First-principles data

Fe₄As₃PSe₄ (P1̄), P-1 order with 40% unlike pairs; MACE-MPA-0 (machine-learned potential); ΔE_f: -0.33 eV per atom
La2PdZnO6 (R-3); r²SCAN; volume: 12.4 Å³ per atom
Y2O2Te (I4/mmm), -1% biaxial strain in the (110) plane; HSE (remark: doubtful); electron band mass: 1.41 mₑ
Zr₂Mn (I4/mmm); MACE-MPA-0 (machine-learned potential); ΔE_f: -0.04 eV per atom
Mg2In3MnS8 (R-3m); MS2; density of states within about 0.4 eV of the Fermi energy: 0.145 states/eV per atom; spin polarization ratio near the Fermi energy: 99.97 %; maximum spin magnetic moment on a single atom: 3.783 Bohr magnetons
In₇GaSe₄S₄ (P3m1), +3% biaxial strain in the (0001) plane, other dimensions held; r²SCAN+D3(BJ); computed E_gap: 0.64 eV
InAl₃N₃Sb (Cm); HSE; computed E_gap: 0.00 eV
COSe (R3m), on the lattice of COS; HSE06+D3; elastic stiffness coefficient c33: 43.35 GPa; elastic stiffness coefficient c44: 2.32 GPa; Poisson's ratio from the Hill-averaged bulk and shear moduli: 0.286
ordered SnSe₀.₅Te₀.₅, 2D sheet, +2% biaxial strain in its plane; LDA; electron affinity χ: 3.81 eV
PtNi₇ (P6̄m2); GGA-PBEsol; volume: 11.1 Å³ per atom
Cu3Mg (Pm-3m); optB86b-vdW; density of states within about 0.2 eV of the Fermi energy: 0.309 states/eV per atom; Voigt–Reuss–Hill shear modulus: 43.49 GPa; aggregate Young's modulus Y (VRH): 114.6 GPa; elastic stiffness coefficient c11: 134.1 GPa; elastic stiffness coefficient c12: 89.98 GPa; elastic stiffness coefficient c44: 68.34 GPa
Mo₂N (P3̄1m); r²SCAN; volume: 12.2 Å³ per atom; vs experiment: Mo2N (I41/amd): volume 11.76 Å³/atom (diffraction)
Na2Se5 (C2/m); evGW0@r²SCAN; computed E_gap: 1.39 eV
TiV3Si2C6 (P3m1); r²SCAN (remark: doubtful: the average over energy may be far from the value at the Fermi level itself, and can even change the other way); density of states within about 0.4 eV of the Fermi energy: 0.367 states/eV per atom
SrIn (Cmcm); GGA-PBEsol; volume: 33.7 Å³ per atom
InBr (Pm3̄m); MS0; volume: 31.7 Å³ per atom; vs experiment: InBr (Cmcm): volume 32.67 Å³/atom (diffraction)
HfRhCoGa (F-43m), +3.6% shear strain between [110] and [001]; SevenNet-l3i5 (machine-learned potential); E_strain: 2.169 meV/atom; shear stress component: 1.232 GPa
Rb₂LiAuH₆ (I4/mmm), -0.5% uniaxial strain along [100]; HSE; lattice parameter c: 10.04 angstrom; density: 3.844 g/cm^3; mean NN distance: 1.939 angstrom; shortest center-to-vertex distance in the H coordination polyhedron: 1.633 angstrom; longest center-to-vertex distance in the H coordination polyhedron: 1.776 angstrom
C₁₂H₁₂S₄ (P2₁/c), at 4 GPa; DD-RSH-CAM; computed E_gap: 2.63 eV
NaLiTa2S4 (P-3m1); GGA-PBEsol; volume: 16.4 Å³ per atom
TiWNi₂Si₂ (P2₁/m); PET-OMat-S (machine-learned potential); lowest Γ-point phonon frequency excluding acoustic modes (imaginary reported as negative): 103.0 1/cm
Li₃PO₄ (Pnma); GGA-PBEsol; electron band mass: 0.62 mₑ
YBrClI (P1̄); GGA-PBEsol; Voigt–Reuss–Hill shear modulus: 7.99 GPa; aggregate Young's modulus Y (VRH): 19.93 GPa; Poisson's ratio from the Hill-averaged bulk and shear moduli: 0.247; longitudinal sound velocity v_l (polycrystalline): 2.292 km/s; S-wave velocity of the polycrystalline material: 1.328 km/s
XeC2O4F2 (C2/m), -3% biaxial strain in the (100) plane; r²SCAN+D3(BJ); volume: 16.2 Å³ per atom
CoPtCu₂Al₄ (P4mm); GGA-PBEsol; Voigt–Reuss–Hill shear modulus: 52.53 GPa; aggregate Young's modulus Y (VRH): 141.7 GPa; elastic stiffness coefficient c11: 204.1 GPa; elastic stiffness coefficient c12: 120.0 GPa; elastic stiffness coefficient c13: 147.7 GPa; elastic stiffness coefficient c33: 169.7 GPa
CdBe₃Se₂Te₂ (R3m); MACE-MPA-0 (machine-learned potential); lowest Γ-point phonon frequency excluding acoustic modes (imaginary reported as negative): 40.33 1/cm
ordered In₀.₅Al₀.₅P (P4̄m2); GGA-PBEsol; volume: 22.8 Å³ per atom
KCd₂BO₃F₂ (R32); GGA-PBEsol (remark: doubtful); lattice parameter c: 23.00 angstrom
Lu2AsTe (P63/mmc), on the lattice of Sc2AsTe; HSE12; computed E_gap: 0.00 eV
Cd₂B₂SiO₇ (P4̄2₁m); SevenNet-0 (machine-learned potential) (remark: without LO-TO splitting); highest optical phonon frequency at Γ: 1088 1/cm
Na2UO4 (Cmmm); revPBE0; computed lowest direct bandgap: 4.871 eV
Cd5S2Se3 (I4/mmm), -3.6% uniaxial strain along [001]; r²SCAN; E_strain: 10.67 meV/atom; σ_uniaxial (tensile > 0): -4.412 GPa